DFT results

Q: What does HSE06 give for TlHg2SbTe4 in R-3m?
A: The calculated minimum direct band gap is 0.83 eV.

Task: estimate the r²SCAN result for Rb2CoMnS4 in C2.
Answer: calculated minimum direct band gap 0.47 eV

Task: estimate the r²SCAN result for Cs2Cu3ZrF12 in P2_1/m.
Answer: calculated minimum direct band gap 0.90 eV

Measurements on LiYW2O8 (wolframite type, P2/c) find a density of 6.73 g/cm³ (single crystal).
Q: What does HSE06 give for LiYW2O8 in C2/c?
A: The calculated minimum direct band gap is 6.12 eV and the D_calc is 5.15 g/cm3.

Task: estimate the r2SCAN0 result for Cs3Ca2Br4Cl3 in I4/mmm.
Answer: calculated minimum direct band gap 7.12 eV, D_calc 3.32 g/cm3 and signed distance to the hull of all other phases (positive above) 35 meV/atom

In experiments on Hg3Te2Cl2 (I213), the smallest direct gap is 2.82 eV (295 K, absorption edge).
Q: What does HSE06 give for Hg3Te2Cl2 in I213?
A: The calculated minimum direct band gap is 2.90 eV.

Task: estimate the r²SCAN result for Ruddlesden-Popper Sr3Fe2O6 in I4/mmm.
Answer: calculated minimum direct band gap 2.00 eV

Task: estimate the HSE06 result for K2ZrWN4 in I-4.
Answer: calculated minimum direct band gap 3.55 eV

Q: What does HSE06 give for Sr3CdTa8O24 in Pm?
A: The calculated minimum direct band gap is 4.87 eV, the bandgap calculated with spin–orbit coupling (SOC) is 4.84 eV, the D_calc is 7.82 g/cm3 and the signed distance to the hull of all other phases (positive above) is 9 meV/atom.

Q: What does r2SCAN+U+rVV10 give for NH4VCl4 in I4_1/a?
A: The calculated minimum direct band gap is 2.22 eV.

Task: estimate the HSE06 result for bismuth chloride in Cmc2_1.
Answer: calculated minimum direct band gap 4.10 eV

Task: estimate the PBE result for sodium yttrium chloride in R-3.
Answer: calculated minimum direct band gap 5.36 eV